First-principles data

| formula | space group | case | expt. | functional | remark | result |
|---|---|---|---|---|---|---|
| Br₂Hg₃Se₂ | C2/m, monoclinic | - | volume 28.79 Å³/atom (diffraction) | HSEsol | - | average volume per atom 29.1 Å³/atom |
| nickel carbonate (NiCO₃) | R3̄c, rhombohedral | - | formation enthalpy -664 kJ/mol (298 K) | DFT-PBE | - | E_f -1.10 eV atom⁻¹ |
| lithium hydroxide (LiOH) | P4/nmm, tetragonal | - | - | r²SCAN0 | - | calculated band gap E_g 7.18 eV |
| triclinic silver dimolybdate | - | - | - | PBE+U | it relaxed far from the starting structure | E_f -1.49 eV atom⁻¹ |
| thallium chloride (TlCl) | Pm3̄m, cubic | r2SCAN+rVV10 optimized structure | smallest direct gap 3.42 eV | DD-RSH-CAM with spin-orbit coupling | - | calculated minimum direct band gap 3.04 eV |
| celestine (SrSO4) | Pnma | - | refractive index 1.62 (celestite, at 589 nm, single value), size of the birefringence 0.009 (celestine, at 589 nm, gamma minus alpha) | DFT-HSE06 | of the electrons alone, at long wavelengths | index of refraction (n) 1.61; refractive index anisotropy (Δn) 0.00920 |
| B20 osmium monosilicide | - | - | a = 4.729 Å (cubic) | rev-vdW-DF2 | - | a 4.780 Å |
| rock-salt CaS | Fm-3m | - | - | RPBE | of the electrons alone, at long wavelengths | index of refraction (n) 2.19; refractive index anisotropy (Δn) 0.000 |
| gupeiite (triiron silicide) | - | - | Debye temperature 437 K (calorimetric) | r²SCAN0 | - | Debye temperature 517 K |
| Ba₂HgS₅ | Pnma, orthorhombic | r2SCAN+rVV10 optimized structure | - | mBJ | - | calculated minimum direct band gap 2.52 eV |
| Cs₂PdSe₈ | I4₁/acd, tetragonal | - | - | DFT-r2SCAN | - | calculated minimum direct band gap 1.43 eV |
| PrPt | Pnma, orthorhombic | - | - | optB86b-vdW | - | a 7.345 Å; b 4.610 Å; cell parameter along the c axis 5.728 Å |
| B2 ScAl | Pm-3m | - | - | DFT (LDA) | - | average volume per atom 18.1 Å³/atom |
| CeRhIn5 | P4/mmm | - | - | HSEsol | - | average volume per atom 22.9 Å³/atom |
| rock-salt CoO | Fm-3m | - | zone-centre TO phonon 347 cm⁻¹ (rock-salt, neutron scattering) | PET-OMat, harmonic, on a structure that the potential relaxed and DFT didn't | - | zone-centre transverse optical phonon frequency 281 1/cm |
| rhombohedral Sb2Te3 | R-3m | - | shear modulus 18 GPa (polycrystal, 300 K, resonant ultrasound), Young's modulus 45 GPa (polycrystal, 300 K, resonant ultrasound) | r²SCAN+D3 | - | shear modulus (isotropic average) 20.2 GPa; isotropic Young's modulus 49.6 GPa; isotropic Poisson ratio ν 0.228; stiffness matrix element C11 77.0 GPa; stiffness matrix element C12 18.8 GPa; stiffness matrix element C13 18.0 GPa |